Calculated properties

Formula; Space group; Method; Result; experiment
tetragonal Bi2F2O4Zr; No. 139; HSE06 hybrid DFT; "calculated direct gap Eg^dir 4.51 eV; crystallographic density Dx 8.54 g/cc; energy relative to competing phases 36 meV per atom"; -
half-Heusler AlGeLi; -; HSE06 hybrid DFT; calculated direct gap Eg^dir 2.15 eV; -
monoclinic GeMnO4; No. 13; HSE06 hybrid DFT; calculated direct gap Eg^dir 3.03 eV; -
BaCeO3; R-3; HSE06 hybrid DFT; calculated direct gap Eg^dir 4.23 eV; BaCeO3 (Pnma): band gap 4.1 eV (optical absorption)
triclinic O5ThW; No. 2; r²SCANh; "calculated direct gap Eg^dir 4.52 eV; calculated energy gap including spin-orbit interaction 4.32 eV; crystallographic density Dx 8.70 g/cc; energy relative to competing phases 38 meV per atom"; -
Ca2PbS3; P-3m1; r²SCAN+rVV10; calculated direct gap Eg^dir 1.86 eV; -
triclinic InK11O16P4; No. 1; HSE06 hybrid DFT; calculated direct gap Eg^dir 4.84 eV; -
orthorhombic HgNb2O6; No. 60; HSE06 hybrid DFT; "calculated direct gap Eg^dir 4.08 eV; calculated energy gap including spin-orbit interaction 3.98 eV"; -
CuCdAuSiTe4; I-4; HSE06+D3; "calculated direct gap Eg^dir 1.06 eV; crystallographic density Dx 6.72 g/cc"; -
rhombohedral Al3Ba2LaO15Sr2Ta2; No. 166; HSE06 hybrid DFT; calculated direct gap Eg^dir 5.02 eV; -
tetragonal Co2InSbTa2; No. 115; HSE06 hybrid DFT; calculated direct gap Eg^dir 0.86 eV; -
La2MoO6; I41/acd; r²SCANh; "calculated direct gap Eg^dir 4.03 eV; calculated energy gap including spin-orbit interaction 3.90 eV; crystallographic density Dx 5.80 g/cc; energy relative to competing phases -58 meV per atom"; optical gap 3.65 eV (at an unstated temperature, by reflection spectroscopy, on a powder)
La4Sc3AlO12; P-1; HSE06 hybrid DFT; "calculated direct gap Eg^dir 5.90 eV; calculated energy gap including spin-orbit interaction 5.89 eV"; -
orthorhombic ordered AlAs0.25P0.75; No. 38; HSE06 hybrid DFT; calculated direct gap Eg^dir 2.11 eV; -
orthorhombic BaSnSr; No. 62; HSE06 hybrid DFT; "calculated direct gap Eg^dir 0.46 eV; calculated energy gap including spin-orbit interaction 0.44 eV"; -
tetragonal AlAs4CuSi2; No. 121; HSE06 hybrid DFT; calculated direct gap Eg^dir 0.90 eV; -
monoclinic Ga2In2SnTe4; No. 5; HSE06 hybrid DFT; calculated direct gap Eg^dir 1.35 eV; -
tetragonal NbO4Sc; No. 88; HSE06 hybrid DFT; "calculated direct gap Eg^dir 3.63 eV; crystallographic density Dx 4.73 g/cc; energy relative to competing phases 37 meV per atom"; NbO4Sc (P2/c): optical gap 4.8 eV (from a fit with excitons, not a Tauc plot, at room temperature, by diffuse reflectance, on a powder)
monoclinic Ge4MoN14Th4Ti; No. 8; HSE06 hybrid DFT; "calculated direct gap Eg^dir 3.30 eV; calculated energy gap including spin-orbit interaction 3.29 eV; crystallographic density Dx 7.63 g/cc; energy relative to competing phases 22 meV per atom"; -
monoclinic Al2CaO4; No. 11; HSE06 hybrid DFT; calculated direct gap Eg^dir 6.46 eV; -
monoclinic AsP3Sn2Zn2; No. 5; HSE06 hybrid DFT; "calculated direct gap Eg^dir 1.40 eV; crystallographic density Dx 4.75 g/cc; energy relative to competing phases 3 meV per atom"; -
orthorhombic O4Pb2Zr; No. 68; HSE06 hybrid DFT; "calculated direct gap Eg^dir 3.63 eV; crystallographic density Dx 7.64 g/cc"; -
ilmenite-type O3TiZn; -; HSE06 hybrid DFT; "calculated direct gap Eg^dir 4.88 eV; crystallographic density Dx 5.19 g/cc; energy relative to competing phases 25 meV per atom"; band gap 3.1 eV, density 5.16 g/cm³
SrCaScInTe4; P2/m; HSE06 hybrid DFT; calculated direct gap Eg^dir 1.38 eV; -
K5CaGeO4(PO4); P21; HSE06 hybrid DFT; "calculated direct gap Eg^dir 5.04 eV; crystallographic density Dx 2.87 g/cc; energy relative to competing phases 49 meV per atom"; -
NaAu; Fm-3m; r²SCANh; "calculated direct gap Eg^dir 2.28 eV; calculated energy gap including spin-orbit interaction 1.52 eV; crystallographic density Dx 7.00 g/cc; energy relative to competing phases 206 meV per atom"; -
rhombohedral O4Si12ThY2; No. 166; HSE06 hybrid DFT; calculated direct gap Eg^dir 2.07 eV; -
HfB2O5; P4/nbm; HSE06 hybrid DFT; calculated direct gap Eg^dir 6.86 eV; -
BaTiOF4; Cc; r²SCANh; "calculated direct gap Eg^dir 5.71 eV; calculated energy gap including spin-orbit interaction 5.70 eV; crystallographic density Dx 4.45 g/cc; energy relative to competing phases 56 meV per atom"; -
monoclinic Br5Sn2Tl; No. 14; HSE06 hybrid DFT; calculated direct gap Eg^dir 3.24 eV; -
ZnIn2SnO6; R3; HSE06 hybrid DFT; "calculated direct gap Eg^dir 3.02 eV; crystallographic density Dx 7.05 g/cc"; -
tetragonal Cu7O9Sr2; No. 131; HSE06 hybrid DFT; "calculated direct gap Eg^dir 2.13 eV; crystallographic density Dx 6.15 g/cc; energy relative to competing phases 76 meV per atom"; -